{"compound": "KLuIn2Br6", "space_group": "R3, #146", "method": "GGA-PBEsol", "calculated bandgap [eV]": 3.2}
{"compound": "Sr3As2", "space_group": "P-3m1", "method": "DD-PBE0", "calculated bandgap [eV]": 1.2}
{"compound": "Rb2InBiI6", "space_group": "R3, #146", "system": "pressurized to 1 GPa", "method": "HISS+SOC", "remark": "doubtful: this method may have relaxed the cell to another structure than the given one", "calculated bandgap [eV]": 1.0}
{"compound": "HfSiO4", "space_group": "I41/amd", "system": "+3% biaxial strain in the (001) plane, other dimensions held", "expt.": "unstrained HfSiO4 (amorphous): band gap 6.0 eV", "method": "MGGAC", "calculated bandgap [eV]": 5.8}
{"compound": "Ba3In2O6", "space_group": "I4/mmm, #139", "system": "+2% (110) biaxial strain", "expt.": "unstrained Ba3In2O6 (tetragonal, I4/mmm): band gap 2.8 eV (powder)", "method": "BEEF-vdW", "calculated bandgap [eV]": 0.8}
{"compound": "CoPt3", "space_group": "C2/m, #12", "method": "HSE06", "calculated bandgap [eV]": 0.0}
{"compound": "chalcopyrite MgSiN2", "expt.": "MgSiN2 (wurtzite-type superstructure, orthorhombic, Pna21): band gap 5.6 eV (powder, X-ray absorption and emission spectroscopy)", "method": "GLLB-SC", "calculated bandgap [eV]": 6.5}
{"compound": "Co2HfGa", "space_group": "P4/mmm, #123", "system": "(001) plane strained biaxially by +3%, remaining dimensions unchanged", "method": "HSE06", "calculated bandgap [eV]": 0.0}